First-principles data

monoclinic ordered Ta0.6Nb0.4W (space group P2/m)
functional: PBEsol
V/N: 16 Å3/atom

rhombohedral VRuCoSi3 (space group R3m), neutral vanadium self-interstitial, 24 atoms per supercell, pure elements as reference
functional: PET-OMat-S (machine-learned potential)
formation energy: -1.4 eV

monoclinic BaSr3Zr4O12 (space group Pm), Sn dopant on a Zr site (site 1 of 2), 1 out of 8
functional: PET-OMat-S+D3(BJ) (machine-learned potential)
ΔE_sub: 5.1 eV

rhombohedral FrNbF6 (space group R-3), (11-20) surface, slab thickness = 8.1 Å
functional: r²SCAN
ionization potential: 9.9 eV

HfTeSe4, Cl substituting for Se (next to 2 Hf and 1 Te) in a sheet, 1 in 24
functional: PET-OMAD-S (machine-learned potential)
ΔE_sub: -0.9 eV

cubic MgNbRuAl (space group F-43m), (110) surface, slab thickness = 4.4 Å
functional: HSE06
remark: doubtful: it includes the strain energy of another functional's geometry
E_surf: 1.9 J/m2

hexagonal MgFe6P4 (space group P-6m2)
functional: PBEsol+DMFT
maximum long-time d-shell magnetic moment in the paramagnetic phase: 0.405 μ_B
maximum instantaneous local moment of a d shell: 1.725 μ_B

trigonal Ca3Cu2Zn2Sb4 (space group P-3m1), Ga dopant on a Zn site, 1 out of 6
functional: r²SCAN
lattice parameter a: 4.458 angstrom
cell parameter along the c axis: 15.61 angstrom
mean dopant-site bond length (CN = 4): 2.739 angstrom
relative variation of the volume per atom: 0.474 %

V5Pd (space group C2/m), (110) surface, 11.4 Å film
functional: MS-PBEl
density of states within about 0.2 eV of the Fermi energy: 0.950 states/eV per atom

monoclinic Mn2Fe (space group C2/m)
functional: MEAM (force field)
V/N: 12 Å3/atom

stannite copper cadmium tin sulfide (space group I-42m), Na dopant on a Sn site, 1 out of 4
functional: HSE06
calculated largest Eg near the Fermi energy: 0.771 eV
calculated energy separation between the highest filled and lowest empty states: 0.000 eV
largest local spin magnetic moment μ_spin: 0.094 μ_B
measured: undoped Cu2CdSnS4 (stannite, I-42m): band gap 1.29 eV (direct)

monoclinic ordered Sn0.25Ge0.75O2 (space group C2), Ga dopant on a Ge site (site 2 of 2), 1 out of 6
functional: PBEsol
lattice parameter a: 7.119 angstrom
b: 7.089 angstrom
cell parameter along the c axis: 7.484 angstrom
mean dopant-site bond length (CN = 4): 1.833 angstrom
relative variation of the volume per atom: 2.455 %

NbVO5 (space group P21/m), (010) surface, 9.2 Å film
functional: r2SCAN+D3(BJ)
ionization potential: 6.8 eV

monoclinic RuRh2Co2Al5 (space group Cm)
functional: r²SCAN
smallest interatomic separation: 2.461 angstrom

ScRhPtIn (space group I-4m2), (100) surface, 10.7 Å film
functional: HSE06
electron work function: 3.9 eV

orthorhombic CsCuS (space group Cmcm), neutral antisite S on the Cu sublattice, periodic cell with 36 atoms
functional: r²SCAN
remark: doubtful
calculated largest Eg near the Fermi energy: 1.874 eV

LaCu2SnSb, film with its surfaces parallel to the (110) planes, ~9 Å thick ({100} of the parent tetragonal lattice)
functional: BLYP
electron work function: 3.3 eV

orthorhombic Ti3Ir2CuGaAl2 (space group Amm2)
functional: r²SCAN
density of states within about 0.4 eV of the Fermi energy: 0.476 states/eV per atom

Bi2Sb4S4Te5, Ge substituting for Bi (next to 2 S and 4 Te) in a sheet, 1 in 4
functional: HISS
remark: doubtful
total spin magnetic moment of the cell: 1 μ_B

alpha-tin monoxide, free-standing 2D crystal, 1L
functional: rev-vdW-DF2
calculated E_gap: 3.0 eV
measured: SnO (P4/nmm): optical gap 4.2 eV (nanostructure, 1 layer, electron energy-loss onset)

monoclinic LaFe5Al7 (space group C2), Au dopant on a Fe site (next to 7 Al and 3 Fe), 1 out of 10
functional: PBEsol
density of states within about 0.4 eV of the Fermi energy: 0.663 states/eV per atom
spin polarization P close to the Fermi level: -18.44 %
total spin magnetic moment of the cell: 14.52 μ_B
largest local spin magnetic moment μ_spin: 2.146 μ_B

tetragonal TiAuAl (space group I4mm), (110) surface, slab thickness = 8.3 Å
functional: WC
calculated E_gap: 0.0 eV

tetragonal NaHg2GaO4 (space group I-42m)
functional: r²SCAN
directionally averaged hole effective mass (harmonic mean): 0.327 mₑ

Sc2Zn (space group Pnma), (100) surface, 9.2 Å film
functional: PBEsol
electron work function: 3.0 eV

LaAgSeTe (space group P21/c)
functional: PBEsol+SOC
calculated largest Eg near the Fermi energy: 0.448 eV
calculated energy separation between the highest filled and lowest empty states: 0.448 eV

cubic BaAgSi (space group P2_13), (001) surface, slab thickness = 10.2 Å
functional: PBEsol
density of states within about 0.2 eV of the Fermi energy: 0.595 states/eV per atom

monoclinic strontium orthogermanate (space group P2_1/c), In dopant on a Ge site, 1 out of 4
functional: PBEsol
total spin magnetic moment of the cell: 1 μ_B
largest local spin magnetic moment μ_spin: 0.487 μ_B

monoclinic ScAgP2O7 (space group C2), neutral O vacancy (site 3 of 4), 33 atoms per supercell, pure elements as reference
functional: PBEsol
formation energy: 4.2 eV

tetragonal Cs2RbNbOF5 (space group I4mm)
functional: HSE06
remark: doubtful: the average over energy may be far from the value at the Fermi level itself, and can even change the other way
density of states within about 0.2 eV of the Fermi energy: 0.546 states/eV per atom

tetragonal Co2PtRh12 (space group I4/m)
functional: r²SCAN
enthalpy of formation: 0.0 eV per atom

tetragonal Ru2CoNiAl4 (space group I4/mmm), (100) surface, slab thickness = 4.2 Å
functional: r²SCAN
density of states within about 0.2 eV of the Fermi energy: 0.979 states/eV per atom

monoclinic Y3NiTe (space group P2_1/m)
functional: r²SCAN
density of states within about 0.4 eV of the Fermi energy: 0.850 states/eV per atom